Computed values

nickel oxide (Fm3̄m) by RPBE → electronic permittivity 14.9; vs experiment: electronic permittivity 5.7 (298 K)
tellurium-I by r2SCANh → computed least direct gap 1.20 eV; vs experiment: band gap 0.33 eV
monoclinic zinc diarsenide by LAK → volume 25 Å³ per atom; vs experiment: volume 23.29 Å³/atom (diffraction)
half-Heusler titanium cobalt antimonide by r2SCANh → magnetic moment 0.0 μB per atom
cubic double perovskite barium zinc tungstate by HSE06+D3 → electronic permittivity 4.30
nickel phosphorus trisulfide (C2/m) by optB86b-vdW → formation energy -0.3 eV per atom
barium nickel tungstate (Fm3̄m) by vdW-DF-cx → longitudinal speed of sound 5.57 km/s, transverse speed of sound 3.10 km/s, Debye temperature 436 K
palladium(II) selenide (P4₂/mbc) by vdW-DF2 → lattice constant a 12.207 Å, lattice constant c 7.351 Å; vs experiment: a = 11.565, c = 6.998 Å
orthorhombic zinc monoantimonide (Pbca) by vdW-DF-cx → lattice constant a 6.184 Å, lattice constant b 7.695 Å, lattice constant c 8.063 Å; vs experiment: a = 6.218, b = 7.741, c = 8.115 Å (diffraction, on the paper's own axes)
rhombohedral bismuth telluride (R3̄m) by r2SCAN+D3 → computed least direct gap 0.72 eV; vs experiment: smallest direct gap 0.18 eV
Ba₆Al₄(B₆O₁₃)(B₆O₁₄)(BO₃)₂ (P1̄) by GGA-PBEsol → volume 12 Å³ per atom; vs experiment: volume 12.44 Å³/atom (290 K, diffraction)
alpha-CoI2 (P-3m1) by HSE06+D3 (remark: D3 may have made this false) → computed band gap 2.6 eV
srebrodolskite (dicalcium ferrite) by rVV10 → isotropic shear modulus 47.7 GPa, isotropic Young's modulus 127 GPa, isotropic Poisson's ratio 0.329, elastic constant C11 184 GPa, elastic constant C12 94.2 GPa, elastic constant C13 86.8 GPa
SmAlO3 (Pnma) by PBE+D3 → bulk modulus 187 GPa; vs experiment: bulk modulus 198 GPa (perovskite, isotropic aggregate)
CdSiO3 (P21/c) by GGA-PBE → volume 13 Å³ per atom; vs experiment: volume 12.62 Å³/atom (293 K, diffraction)
Ni2TiAl (Fm-3m) by vdW-DF-cx → spin moment of Ni 0.00 μB
CrB-type scandium monosilicide (Cmcm) by revPBE → lattice constant a 4.020 Å, lattice constant b 9.967 Å, lattice constant c 3.687 Å; vs experiment: a = 3.988, b = 9.882, c = 3.659 Å (powder, experimental cell quoted from ICSD 42946, on the paper's own axes)
layered perovskite Sr2RuO4 (I4/mmm) by rev-vdW-DF2 → spin moment of Ru 0.00 μB
rock-salt calcium telluride by GGA-PBEsol → lattice constant a 6.296 Å; vs experiment: a = 6.34 Å (rock-salt, 298 K)
NaCl-type ytterbium monosulfide by PET-OMat, harmonic, on a structure that the potential relaxed and DFT didn't (remark: without LO-TO splitting) → highest zone-center phonon 270 cm⁻¹; vs experiment: zone-centre TO phonon 203 cm⁻¹ (77 K, IR)
L12 Mn3Ir (Pm-3m) by optB86b-vdW → magnetic moment 0.3 μB per atom
CeCu₂Si₂ (I4/mmm) by OFR2 → volume 16 Å³ per atom; vs experiment: volume 16.59 Å³/atom (198 K, diffraction)
cesium iodate (R3m), with r2SCAN cell and atomic positions by CAM-B3LYP → computed band gap 7.3 eV; vs experiment: band gap 4.2 eV (powder)
TmPt₃ (Pm3̄m) by revPBE → formation energy -1.0 eV per atom; vs experiment: formation enthalpy -364.4 kJ/mol, or -0.9442 eV/atom (powder, direct synthesis calorimetry)